First-principles data

With DFT (LDA), we obtain for Hf2CN (space group C2/m) (R-3m order) a density of states within about 0.4 eV of the Fermi level of 0.232 states/eV per atom.
Calculations on scheelite-type sodium perrhenate with PBEsol+U yield a volume of 13.6 Å³ per atom.
With DFT (LDA), we obtain for Si4GeSn3 (space group P2) a formation energy of 0.12 eV per atom.
Calculations on Mg2SSe (space group P3m1) with TPSS (remark: doubtful: it includes the strain energy of another functional's geometry) yield a formation energy of -1.41 eV per atom.
With DFT (PBEsol), we obtain for Cu2HOI (space group Pnma) (at 16 GPa) (remark: doubtful: the gap is so narrow that the bands may be crossed or inverted) a calculated band gap of 0.13 eV.
As measured, Al (Fm-3m) has a shear modulus of 26.1 GPa (293 K). As measured, Al (fcc, Fm-3m) has a Young's modulus of 68.9 GPa. Calculations on hexagonal close-packed aluminum with DFT (PBEsol) yield a density of states within about 0.2 eV of the Fermi level of 0.418 states/eV per atom, a mean Fermi velocity of 14.72 10⁵ m/s, a shear modulus (Hill average) of 24.51 GPa, a Young's modulus (Hill average) of 66.74 GPa, an elastic constant C11 of 132.3 GPa and an elastic constant C12 of 65.40 GPa.
Calculations on In2GaSb2Bi (space group Cm) with DFT (PBE) yield a formation energy of -0.08 eV per atom.
Calculations on Ge3SnTi2O9 (space group P4/mmm) with MACE-MPA-0 (machine-learned potential) yield a volume of 12.3 Å³ per atom.
Calculations on AuPdIn (space group P63/mmc) with DFT (PBEsol) yield a formation energy of -0.37 eV per atom.
Experimentally, Ta2O5 (phase not stated) has a band gap of 4.0 eV (n-type). With HSE06@PBE, we obtain for Ta2O5 (space group Cmmm) (started as Cmmm) a calculated band gap of 4.01 eV.
Calculations on lead scandium tantalate (space group P4/mmm) with DFT (PBE) yield a formation energy of -2.34 eV per atom.
With DFT (PBE), we obtain for PtPdGa2 (space group P4/mmm) a volume of 15.5 Å³ per atom.
Calculations on HfZr2O6 (space group Immm) (at 2.5 GPa) with DFT (LDA) yield a longest distance from Hf to its first shell of neighbours of 2.159 Å and a change in volume of -0.884 %.
Calculations on Si2CO6 (space group C222) with DFT (PBE) (remark: doubtful) yield a hole mass (harmonic mean over directions) of 2.437 m_e.
Calculations on InAlSbAs (space group Pmm2) with WC yield a lowest optical phonon at the zone centre (negative if imaginary) of 54.51 cm⁻¹.
As measured, unstrained SiO2 (α-tridymite, triclinic (pseudo-orthorhombic), P1) has a density of 2.281 g/cm³. Calculations on silica (space group P1) (+2% biaxial strain in the (001) plane) with DFT (PBEsol) yield a lattice constant a of 5.037 Å, a lattice constant b of 7.252 Å, a lattice constant c of 7.009 Å, a density of 1.890 g/cm³, a mean distance to the nearest neighbour of 1.625 Å and a shortest distance from O to its first shell of neighbours of 1.612 Å.
With rVV10, we obtain for WMo2VS8 (space group Pmm2) a density of states within about 0.4 eV of the Fermi level of 0.245 states/eV per atom.
Calculations on CrOsO5 (space group C2/c) with PBE+U yield a lattice constant a of 13.13 Å, a lattice constant b of 12.76 Å, a lattice constant c of 5.348 Å and a β of the conventional cell of 90.40 °.
With DFT (PBE), we obtain for MnZnOTe (space group P3m1) (-1% biaxial strain in the (0001) plane) a calculated band gap of 0.00 eV.
Measurements on unstrained SrSnO3 (orthorhombic, Pnma) find a density of 6.56 g/cm³ (powder, X-ray density). With DFT (PBE), we obtain for strontium stannate (space group Imma) (-0.75% biaxial strain in the (001) plane) a lattice constant a of 5.735 Å, a lattice constant b of 8.077 Å, a lattice constant c of 5.851 Å, a density of 6.233 g/cm³, a mean distance to the nearest neighbour of 2.161 Å and a shortest distance from Sn to its first shell of neighbours of 2.072 Å.
Calculations on Sr2SnRuO6 (space group I4/m) with DFT (PBE) yield a formation energy of -1.88 eV per atom.
Calculations on rock-salt magnesium sulfide (+1% biaxial strain in the (001) plane) with B3LYP yield a calculated smallest direct gap of 5.282 eV.
Calculations on MnPt3Ni2 (space group P2/m) with PET-OMat-S (machine-learned potential) yield a shear modulus (Hill average) of 90.46 GPa, a Young's modulus (Hill average) of 233.3 GPa, a Poisson's ratio (Hill average) of 0.289, a longitudinal speed of sound in a polycrystal of 4.407 km/s, a transverse speed of sound in a polycrystal of 2.400 km/s and an elastic Debye temperature of 336.0 K.
Calculations on Al5P2As2Sb (space group R3m) with DFT (LDA) yield a volume of 22.5 Å³ per atom.
Calculations on Co3ZnC (space group Pm-3m) with WC yield a volume of 10.1 Å³ per atom.
With DFT (PBE), we obtain for Ir2Al9 (space group P2_1/c) a shortest distance from Ir to its first shell of neighbours of 2.470 Å and a longest distance from Ir to its first shell of neighbours of 2.608 Å.
Experimentally, unstrained VPd3 (I4/mmm) has a volume of 14.34 Å³/atom (diffraction). With MEAM (force field), we obtain for D022 VPd3 (+1.2% biaxial strain in the (001) plane) a volume of 14.6 Å³ per atom.
Calculations on BaAl2TiO6 (space group R32) with DFT (r2SCAN) yield a calculated smallest direct gap of 1.861 eV.
Calculations on CdZnS2 (space group P3m1) with DFT (LDA) yield a volume of 21.3 Å³ per atom.
Calculations on Y2ScGaN4 (space group R-3m) (-4.5% uniaxial strain along [1-100]) with SevenNet-0+D3(BJ) (machine-learned potential) yield an energy relative to the unstrained cell of 15.58 meV/atom and a uniaxial stress, positive in tension of -9.068 GPa.
Calculations on rock-salt niobium carbide (space group Fm-3m) (-2.4% biaxial strain in the (001) plane, other dimensions held) with DFT (LDA) yield a density of states within about 0.2 eV of the Fermi level of 0.338 states/eV per atom, a mean Fermi velocity of 8.534 10⁵ m/s, an energy relative to the unstrained cell of 37.30 meV/atom and a mean in-plane stress, positive in tension of -24.28 GPa.
With DFT (PBEsol), we obtain for GeSiO4 (space group P21/c) (+1% uniaxial strain along [010], other dimensions held) a mean distance to the nearest neighbour of 1.789 Å, a shortest distance from Ge to its first shell of neighbours of 1.865 Å and a longest distance from Ge to its first shell of neighbours of 1.907 Å.